Calculated properties

Task: estimate the LDA result for Ti4ZnSnC2 in P-6m2.
Answer: density of states within about 0.2 eV of the Fermi level 0.481 states/eV per atom

Task: estimate the PBEsol result for HfMoS4 in P-4m2.
Answer: energy of formation -0.8 eV per atom

Task: estimate the PBEsol result for Ge3Si3N8 in P-6 (-0.5% uniaxial strain along [0001]).
Answer: theoretical band gap 3.2 eV

Q: What does PBEsol give for SnC in P63mc (at 8 GPa)?
A: The change in volume is -5.094 %.

Task: estimate the r2SCAN result for SnC7 in P-43m.
Answer: volume 8 Å³ per atom

Q: What does PBE give for Ta2TiC3 in P-3m1 (under biaxial strain of -2.25% in the (11-20) plane, other dimensions fixed)?
A: The energy relative to the unstrained cell is 26.50 meV/atom and the mean in-plane stress, positive in tension is -18.15 GPa.

Q: What does r2SCAN give for ordered Sn0.25Ge0.75 in P-3m1?
A: The volume is 26 Å³ per atom.

Q: What does PBE give for Li4AgBr5 in I4/mmm (at 0.5 GPa)?
A: The mean electron mass is 0.39 electron masses.

Q: What does PET-OMat-S+D3(BJ) (machine-learned potential) give for monoclinic InSe (remark: without LO-TO splitting)?
A: The top optical phonon is 209 cm⁻¹.
When InSe (gamma (layered), R3m) is measured, the highest zone-centre phonon is 227 cm⁻¹ (Raman).

Q: What does PBEsol+D3(BJ) give for Ga2NAs in P-4m2 (remark: doubtful: it includes the strain energy of another functional's geometry)?
A: The energy of formation is -0.2 eV per atom.

Task: estimate the PBEsol result for Ta2NbN3 in Imm2 (-2.25% [010] uniaxial strain).
Answer: longest distance from N to its first shell of neighbours 2.210 Å and mean transverse strain 0.427 %

Q: What does r2SCAN give for CsLiWO4 in F-43m?
A: The energy of formation is -2.4 eV per atom.